{"formula": "SnGe", "sg": "F-43m", "xc": "PW91", "density of states within about 0.2 eV of the Fermi level [states/eV per atom]": 0.045}
{"formula": "Sr3MgCrO6", "sg": "C2/c", "xc": "r2SCAN", "magnetic moment [μB per atom]": 0.18}
{"formula": "InAlAsSb", "sg": "Pmm2", "xc": "PBEsol", "computed band gap [eV]": 0.18}
{"formula": "perovskite YCrO3", "case": "-2% biaxial strain in the (100) plane", "xc": "r2SCAN", "remark": "not the ground state", "lattice constant a [Å]": 5.647, "lattice constant b [Å]": 7.401, "lattice constant c [Å]": 5.141, "density [g/cm³]": 5.839, "mean distance to the nearest neighbour [Å]": 2.017, "shortest distance from Y to its first shell of neighbours [Å]": 2.209, "observed": "YCrO3 (orthorhombic distorted perovskite, Pnma): a = 5.244, b = 5.524, c = 7.536 Å (ceramic, 300 K, Pbnm setting, powder XRD, on the paper's own axes); unstrained YCrO3 (perovskite, Pnma): density 5.746 g/cm³ (from unit-cell volume)"}
{"formula": "CoO2", "case": "2D slab", "xc": "PBEsol", "magnetic moment [μB per atom]": 0.33}
{"formula": "Ta3SnS6", "sg": "P63/mcm", "case": "-0.8% biaxial strain in the (11-20) plane", "xc": "PBEsol", "lattice constant a [Å]": 5.699, "lattice constant c [Å]": 14.38, "density [g/cm³]": 6.971, "mean distance to the nearest neighbour [Å]": 2.488, "shortest distance from Ta to its first shell of neighbours [Å]": 2.451, "longest distance from Ta to its first shell of neighbours [Å]": 2.479}
{"formula": "HfVO4", "sg": "P4/mmm", "case": "on the lattice of HfZrO4", "xc": "PBEsol", "mean distance to the nearest neighbour [Å]": 2.167, "mean distance from the V site to its 8 nearest neighbours [Å]": 2.159}
{"formula": "MgSiAs2", "sg": "P3m1", "xc": "PBEsol", "formation energy [eV per atom]": -0.11}
{"formula": "Sr2HfTiO6", "sg": "P4/mmm", "case": "-0.5% biaxial strain in the (100) plane", "xc": "CHGNet 0.3.0 (machine-learned potential)", "volume [Å³ per atom]": 13.2}
{"formula": "WSiC2", "sg": "Pm", "case": "+1.5% uniaxial strain along [010]", "xc": "PBE", "lattice constant a [Å]": 5.671, "lattice constant b [Å]": 3.193, "lattice constant c [Å]": 13.12, "density [g/cm³]": 8.249, "mean distance to the nearest neighbour [Å]": 1.919, "shortest distance from Si to its first shell of neighbours [Å]": 1.843}
{"formula": "α-Sn", "sg": "Fd-3m", "case": "-0.8% uniaxial strain along [001]", "xc": "GFN1-xTB (tight binding)", "remark": "without LO-TO splitting", "highest zone-center phonon [cm⁻¹]": 215, "observed": "Sn (alpha-Sn, diamond structure, Fd-3m): highest zone-centre phonon 197 cm⁻¹ (film, Raman spectroscopy)"}
{"formula": "Pb2SeTe", "sg": "P-4m2", "xc": "WC", "computed band gap [eV]": 0.18, "observed": "PbSe0.5Te0.5 (alloy, Fm-3m): band gap 0.3 eV (300 K, optical gap)"}
{"formula": "CoIr", "sg": "R-3m", "xc": "PBEsol", "remark": "not the ground state; doubtful", "lattice constant c [Å]": 12.41}
{"formula": "Al2AsSb", "sg": "P-4m2", "case": "+3% biaxial strain in the (001) plane, other dimensions held", "xc": "PBEsol", "electron effective mass [electron masses]": 0.08}
{"formula": "GaVTe4", "sg": "P2/m", "xc": "HSE06", "largest spin moment on one atom [μB]": 1.879}
{"formula": "HfZrS2Se2", "sg": "Pm", "case": "+2.4% uniaxial strain along [010]", "xc": "PET-OMat-S+D3(BJ) (machine-learned potential)", "lowest optical phonon at the zone centre (negative if imaginary) [cm⁻¹]": 67.34}
{"formula": "TiW2Ta2", "sg": "Cm", "case": "-3.6% uniaxial strain along [001]", "xc": "optB88-vdW", "density of states within about 0.2 eV of the Fermi level [states/eV per atom]": 1.129}
{"formula": "BiSbS3", "sg": "C2", "case": "+2.4% biaxial strain in the (100) plane", "xc": "PBE", "longest distance from Bi to its first shell of neighbours [Å]": 2.643, "strain normal to the (100) plane [%]": -1.514}
{"formula": "SnSi3", "sg": "P-4m2", "case": "on the lattice of GeSi3", "xc": "LDA", "remark": "doubtful", "density of states within about 0.2 eV of the Fermi level [states/eV per atom]": 0.032}
{"formula": "ZnSn3O4", "sg": "P4mm", "case": "at 1.5 GPa", "xc": "PBE+D3(BJ)", "lattice constant a [Å]": 5.371, "lattice constant c [Å]": 4.508, "density [g/cm³]": 6.200, "mean distance to the nearest neighbour [Å]": 2.091, "shortest distance from Zn to its first shell of neighbours [Å]": 2.017, "longest distance from Zn to its first shell of neighbours [Å]": 2.017}
{"formula": "AuGa3", "sg": "Pm-3n", "xc": "r2SCAN+SOC", "remark": "doubtful", "density of states within about 0.2 eV of the Fermi level [states/eV per atom]": 0.415}
{"formula": "GeSi2O6", "sg": "C2", "case": "+4.5% shear strain between [100] and [010]", "xc": "GLLB-SC", "remark": "doubtful", "hole mass (harmonic mean over directions) [m_e]": 4.012}
{"formula": "CoRuAl", "sg": "F-43m", "xc": "SevenNet-0 (machine-learned potential)", "elastic constant C11 [GPa]": 121.0, "elastic constant C12 [GPa]": 97.36, "elastic constant C44 [GPa]": -42.98}
{"formula": "PbSiGe2", "sg": "P3m1", "xc": "PBE", "density of states within about 0.2 eV of the Fermi level [states/eV per atom]": 0.182}
{"formula": "Au4Al5In3", "sg": "P-42m", "xc": "PET-OMat-S (machine-learned potential)", "bulk modulus [GPa]": 81}
{"formula": "Co3NiSi8", "sg": "Pm-3m", "case": "at 4 GPa", "xc": "r2SCAN", "density of states within about 0.4 eV of the Fermi level [states/eV per atom]": 0.271}
{"formula": "rutile CrO2", "sg": "P4_2/mnm", "xc": "PBEsol+U", "density of states within about 0.2 eV of the Fermi level [states/eV per atom]": 0.133, "spin polarisation near the Fermi level [%]": 100, "largest spin moment on one atom [μB]": 2.337}
{"formula": "OsGe", "sg": "P2_13", "xc": "HSE06", "computed band gap [eV]": 0.98}
{"formula": "MoRe6Co", "sg": "P-6m2", "case": "+3% biaxial strain in the (11-20) plane, other dimensions held", "xc": "PBEsol", "remark": "doubtful: the average over energy may be far from the value at the Fermi level itself, and can even change the other way", "density of states within about 0.2 eV of the Fermi level [states/eV per atom]": 0.925}
{"formula": "VWCO", "sg": "R3m", "xc": "PBE", "density of states within about 0.2 eV of the Fermi level [states/eV per atom]": 0.492, "mean Fermi velocity [10⁵ m/s]": 4.022, "Drude plasma energy (mean over directions) [eV]": 4.644, "Drude plasma energy (in the basal plane) [eV]": 5.567, "Drude plasma energy (along c) [eV]": 1.650, "resistivity times mean free path, ρλ (mean over directions) [10⁻¹⁶ Ω m²]": 10.77}
{"formula": "Cu2SnGeO6", "sg": "R3", "xc": "SevenNet-l3i5 (machine-learned potential)", "elastic constant C11 [GPa]": 232.9, "elastic constant C12 [GPa]": 171.7, "elastic constant C13 [GPa]": 96.96, "elastic constant C33 [GPa]": 198.6, "elastic constant C44 [GPa]": -50.33}
{"formula": "Ruddlesden-Popper Sr2SnO4", "sg": "I4/mmm", "case": "+0.8% biaxial strain in the (110) plane", "xc": "PBEsol", "volume [Å³ per atom]": 14.9}